[TPSS] AuBSi in P63/mmc: electronic DOS in a window of about ±0.2 eV centered on the Fermi energy = 0.158 states/eV per atom
[PBEsol] Ir4ZrSc in F-43m: lattice parameter a = 7.334 Å, density = 15.24 g/cm³, mean NN distance = 2.737 Å
[RPBE] L12 FePt3 in Pm-3m (remark: not the ground state): net spin moment = 1.1 μ_B/atom [measured: Fe0.25Pt0.75 (alloy, Fm-3m): saturation moment per atom = 0.94 μB (4.2 K, magnetization)]
[PBE+U] Cs2Fe2As2O9 in P-1: ΔE_f = -1.9 eV/atom
[optB88-vdW] Ta2CSi in Pmc21: electronic DOS in a window of about ±0.2 eV centered on the Fermi energy = 0.332 states/eV per atom
[r2SCAN] ordered In0.6Ga0.4Sb in R3m: electronic DOS in a window of about ±0.2 eV centered on the Fermi energy = 0.017 states/eV per atom
[PBE] Mn4TmC4 in P42/nmc: lattice parameter a = 4.865 Å, unit-cell edge length c = 6.979 Å
[PBEsol] white tin (Sn), (001)-plane biaxial strain: +2%, cell clamped out of plane: lowest ω_opt(Γ) (< 0 if imaginary) = 37.46 cm^-1